First-principles data

[PBE+D3(BJ)] lithium bromide (LiBr) (P6_3/mmc, no. 194): formation energy = -1.8 eV per atom [lab value: LiBr (Fm-3m): formation enthalpy = -350.2 kJ/mol (298 K)]
[r²SCAN] TaOS (Cmmm, no. 65), at 8 GPa: density of states within about 0.2 eV of the Fermi level = 0.427 states/eV per atom
[r²SCAN] YCoFeO4 (P-1, no. 2): net magnetic moment = 0.0 μB per atom
[PET-OMat-S (machine-learned potential)] MgZrIr6Si4 (P6/mmm, no. 191): lowest optical phonon at the zone centre (negative if imaginary) = -117.2 cm⁻¹
[SevenNet-l3i5 (machine-learned potential)] Sr2ScNbO6 (P4/mmm): elastic constant C44 = 56.82 GPa, Poisson's ratio (Hill average) = 0.272, longitudinal speed of sound in a polycrystal = 7.130 km/s, transverse speed of sound in a polycrystal = 3.993 km/s, elastic Debye temperature = 551.7 K
[GGA-PBE] Pb2BiTaO6 (P4/mmm, no. 123), at 6 GPa: volume = 15 Å³ per atom
[GGA-PBE] W3CrO12 (Pmm2, no. 25): formation energy = -2.0 eV per atom
[GGA-PBEsol] beta-trisilicon tetranitride, -0.75% biaxial strain in the (10-10) plane: volume = 10 Å³ per atom [lab value: unstrained Si3N4 (P63/m): volume = 10.39 Å³/atom (200 K, diffraction)]